Q: What does PBEsol give for CuMn2As2O8 in P-1, triclinic (lattice fixed to that of CuZn2As2O8)?
A: The maximum local spin moment is 3.940 μB.

Task: estimate the mBJ result for LiMn2GaO4 in I-42m (remark: not the ground state).
Answer: maximum local spin moment 4.441 μB

Task: estimate the r2SCAN result for VH4O2Cl2 in C2/m, monoclinic (remark: not the ground state).
Answer: maximum local spin moment 2.407 μB

Task: estimate the HSE06 result for AgMnInTe3 in P1, triclinic (+3% biaxial strain parallel to (100), zero out-of-plane strain).
Answer: maximum local spin moment 4.499 μB

Q: What does PBEsol+SOC give for MnC2N2SeS in Cm, monoclinic (remark: not the ground state)?
A: The maximum local spin moment is 4.298 μB and the maximum on-site orbital magnetic moment (absolute value) is 0.001 μB.

Task: estimate the PBEsol result for Sr2CrNbO6 in C2/m (+3% uniaxial strain along [010]) (remark: not the ground state).
Answer: maximum local spin moment 2.343 μB, strain energy 8.128 meV atom⁻¹ and uniaxial normal stress (compression negative) 7.212 GPa

Task: estimate the PBEsol result for Hf2V2CN3 in Pmm2, orthorhombic (remark: doubtful: two programs disagree under PBEsol).
Answer: maximum local spin moment 0.734 μB

Q: What does PBEsol give for Ba2OsBiO6 in R-3, rhombohedral ([1-100] axis strained by +1.5%, remaining dimensions unchanged) (remark: not the ground state)?
A: The maximum local spin moment is 1.505 μB, the strain energy is 1.974 meV atom⁻¹ and the uniaxial normal stress (compression negative) is 2.830 GPa.

Task: estimate the HSEsol result for CaReF6 in R-3, rhombohedral (+2% (11-20) biaxial strain).
Answer: maximum local spin moment 1.777 μB

Task: estimate the HISS result for Sr2Mn3As2O2 in I-4m2, tetragonal (lattice fixed to that of Ba2Mn3As2O2).
Answer: maximum local spin moment 4.539 μB
In the lab, unstrained Sr2Mn3As2O2 (I4/mmm) shows an ordered moment of 3.4 μB (for Mn in the Mn₂As₂ layers, at 4 K, by neutron diffraction).

Task: estimate the LDA result for Mg3FeO4 in Pm-3m, cubic (remark: not the ground state).
Answer: maximum local spin moment 3.177 μB

Task: estimate the PBEsol+SOC result for Cu2NiSnS4 in I-4.
Answer: maximum local spin moment 0.683 μB and maximum on-site orbital magnetic moment (absolute value) 0.100 μB